Simulation summary

Formula & Symmetry & Functional & Atomic volume [Å³ per atom] & experiment \\
\hline
CaCo2Si2 & I4/mmm & GGA-PBE & 15.0 & - \\
Ba6PdPt2Te & C2/m & r2SCAN+rVV10 & 43.6 & - \\
Cs$_3$F$_6$Ga & No. 12 & r²SCAN & 20.7 & Cs3F6Ga (Fm-3m): volume = 21.08 Å³/atom (diffraction) \\
α-elemental iron & - & r²SCAN & 11.8 & volume = 11.70 Å³/atom (8 K, diffraction) \\
HgO$_4$Y$_2$ & No. 164 & r²SCAN & 15.8 & - \\
Al$_3$O$_8$Rb$_7$ & No. 119 & r²SCAN & 21.2 & - \\
HfNi5 & F-43m & r²SCAN & 12.1 & - \\
Ni$_3$OsP$_2$ & No. 115 & r²SCAN & 12.4 & - \\
SrGaAsO & P63mc & r²SCAN & 20.7 & - \\
CaS$_2$Se$_2$SiSr & No. 62 & r²SCAN & 28.5 & - \\
La2IrGe2 & Cmcm & r2SCAN+rVV10 & 23.6 & - \\
FeO$_6$Sr$_2$Ti & No. 123 & r2SCAN+U & 11.7 & - \\
Ge$_3$MnTh & No. 107 & r²SCAN & 19.3 & - \\
AcLuPt & No. 129 & r2SCAN+rVV10 & 27.7 & - \\
BiTeCl & P63mc & rev-vdW-DF2 & 33.1 & - \\
CuMg$_2$ & No. 70 & r²SCAN & 17.7 & volume = 18.22 Å³/atom (diffraction) \\